crystal & symmetry & system & theory & remark & result & experiment \\
\hline
Y3GeTe2 & Immm & - & HISS & - & calculated band gap 0.00 eV & - \\
ilmenite LiNbO$_3$ & - & - & PBEsol+DMFT & - & maximum PM-phase persistent d-shell moment 0.042 μ_B; max. d-shell μ$_{inst}$ 1.367 μ_B & - \\
AlB$_2$N$_2$P & I$\bar{4}$m2, No. 119 & (100) face, slab thickness = 5.9 Å & HSE & doubtful: the cells may differ in a second way, such as a distortion that only some of them made, so their differences needn't come from the stated change & EA 3.55 eV & - \\
intermetallic V$_3$Ru$_4$Zn & R$\bar{3}$m, No. 166 & (11$\bar{2}$0) face, slab thickness = 6.3 Å & r²SCAN & - & average nearest-neighbor distance 2.492 Å; vertical distance between the film's topmost and bottommost nuclei 4.702 Å; closest atom–atom distance 2.413 Å & - \\
intermetallic V$_2$RhGa & I4/mmm, No. 139 & (100) face, slab thickness = 4.1 Å & GGA-PBEsol & doubtful: the average over energy may be far from the value at the Fermi level itself, and can even change the other way & density of states within about 0.2 eV of the Fermi energy 0.916 states/eV per atom & - \\
barium lead selenide (BaPb$_4$Se$_5$) & Immm, No. 71 & (010) face, slab thickness = 12.4 Å & HSE & - & surface formation energy 0.16 J/m2 & - \\
Cd4ZnO5 & R3m & - & HISS & - & m$_e$* 0.24 m0 & - \\
intermetallic YPd$_3$Au$_4$ & Immm, No. 71 & (100) face, slab thickness = 5.9 Å & r2SCAN+SOC & - & WF 4.62 eV & - \\
HgPo & P3121 & (10-10) surface, 5.3 Å film & HSE & - & ionization potential 4.78 eV & - \\
hafnium vanadium tin sulfide (HfV$_2$SnS$_8$) & Pm, No. 6 & freestanding sheet, 1 monolayer & DFT-LDA & - & total magnetic moment per atom 0.15 μ_B/atom & - \\
Sn$_3$Si$_4$Ge$_7$ & Imm2, No. 44 & neutral tin vacancy ($\mathrm{V_{Sn}}$) (site 3 of 3), supercell size: 28 atoms, reference: pure elements & HSE & doubtful: it includes the strain energy of another functional's geometry & ΔE$_f$ 3.05 eV & - \\
Pb$_2$Ti$_4$O$_9$ClF & Cm, No. 8 & - & HSEsol & - & calculated band gap 3.47 eV & - \\
intermetallic Y$_3$Sc$_2$ & - & (001) thin film, approximately 8 Å in thickness, {11-21}-oriented with respect to the parent hexagonal axes & HSE & - & WF 3.19 eV & - \\
orthorhombic SiAs$_2$ & - & freestanding sheet, 2 ML & TASK & - & ionization potential 5.38 eV & - \\
beta1-Cu$_3$Al & Fm$\bar{3}$m, No. 225 & aluminum-site vanadium, substituted fraction x = 1/8 & r²SCAN & doubtful & net spin magnetic moment per cell 3.093 μ_B & - \\
calcium iridium gallium oxide (Ca$_2$IrGaO$_6$) & C2/m, No. 12 & gallium-site aluminum ($\mathrm{Al_{Ga}}$), substituted fraction x = 1/4 & r²SCAN & - & density of states within about 0.4 eV of the Fermi energy 0.319 states/eV per atom; DOS spin polarization near E$_F$ -80.06 %; net spin magnetic moment per cell 7.999 μ_B; largest local spin magnetic moment μ$_{spin}$ 0.937 μ_B & - \\
radium magnesium sulfide (RaMg$_2$S$_3$) & Immm, No. 71 & (010) face, slab thickness = 10.4 Å & GGA-PBEsol & - & surface formation energy 0.48 J/m2 & - \\
vanadium molybdenum oxide (VMoO$_5$) & P4/n, No. 85 & vanadium-site chromium ($\mathrm{Cr_{V}}$), substituted fraction x = 1/4 & r2SCAN+rVV10 & doubtful: the run may have ended in a false, metastable or unconverged electronic or spin state & calculated largest spacing between adjacent energy levels near the Fermi level 0.770 eV; calculated energy of the lowest unoccupied state relative to the highest occupied state 0.000 eV & undoped VMoO5 (P4/n): optical gap = 0.9 eV (direct allowed extrapolation, lower of two edges, photoacoustic spectroscopy) \\
La4GeP2Se & P2/m & neutral La vacancy (next to 2 Ge, 3 P and 1 Se), 32-atom cell & r²SCAN & - & density of states within about 0.4 eV of the Fermi energy 0.428 states/eV per atom & - \\
Mg7Y3Ru & P63/mmc & Ir substituting for Ru, 1 in 4 & HSE & - & density of states within about 0.4 eV of the Fermi energy 0.526 states/eV per atom & - \\
intermetallic Sc$_2$IrAl & P4/mmm, No. 123 & (110) face, slab thickness = 11.6 Å & DFT-LDA & - & WF 4.18 eV & - \\
intermetallic Mn$_3$Fe$_3$Co & R3m, No. 160 & - & PET-OMat-S (machine-learned potential) & not the ground state & Voigt–Reuss–Hill shear modulus 84.51 GPa; Young's modulus (Voigt–Reuss–Hill average) 183.9 GPa; elastic constant C$_{11}$ 240.0 GPa; elastic constant C$_{12}$ 13.78 GPa; elastic constant C$_{13}$ -35.08 GPa; elastic constant C$_{33}$ 302.5 GPa & - \\
intermetallic SrLaCu$_2$Ga$_{12}$ & I4/mmm, No. 139 & - & BEEF-vdW & - & density of states within about 0.4 eV of the Fermi energy 0.265 states/eV per atom & - \\
magnesium aluminum oxide (MgAl$_2$O$_4$) & Cmcm, No. 63 & oxygen-site carbon ($\mathrm{C_{O}}$) (next to 3 Al), 4.17% C doping & DD-RSH-CAM & - & calculated largest spacing between adjacent energy levels near the Fermi level 4.448 eV; calculated energy of the lowest unoccupied state relative to the highest occupied state 4.448 eV; net spin magnetic moment per cell 2 μ_B; largest local spin magnetic moment μ$_{spin}$ 1.100 μ_B & - \\
SrTiP2O8 & C2/c & - & r²SCAN & - & a-axis lattice constant 16.50 Å; b-axis lattice constant 5.186 Å; unit-cell parameter c 8.153 Å; conventional-cell β 116.7 deg & a = 16.462, b = 5.172, c = 8.119 Å (single crystal, single-crystal X-ray diffraction, on the paper's own axes) \\
intermetallic Zr$_3$Pd$_5$ & P4/mmm, No. 123 & (110) face, slab thickness = 7.3 Å & HSE & - & calculated band gap 0.00 eV & - \\
intermetallic CrPd$_3$Au$_2$ & P2/m, No. 10 & - & r²SCAN & - & density of states within about 0.4 eV of the Fermi energy 0.815 states/eV per atom; largest local spin magnetic moment μ$_{spin}$ 3.664 μ_B & - \\
L12 PdCu$_3$ & - & palladium-site lutetium ($\mathrm{Lu_{Pd}}$), substituted fraction x = 1/8 & GGA-PBEsol & - & energy of substitution 0.27 eV & - \\
YMg$_7$C$_8$N$_{16}$ & C2/m, No. 12 & intermediate pair & HISS & - & calculated energy of the lowest unoccupied state relative to the highest occupied state 2.574 eV & - \\
intermetallic MoPt$_4$ & I4/mmm, No. 139 & (110) face, slab thickness = 7.7 Å & HSE & - & calculated band gap 0.00 eV & - \\
BaMnPtO6 & P312 & neutral Ba vacancy, 54-atom cell, from the pure elements & r2SCAN+rVV10 & - & ΔE$_f$ 10.57 eV & - \\
RhPd & P3m1 & (11-20) surface, 6.8 Å film & HSE & - & calculated band gap 0.00 eV & - \\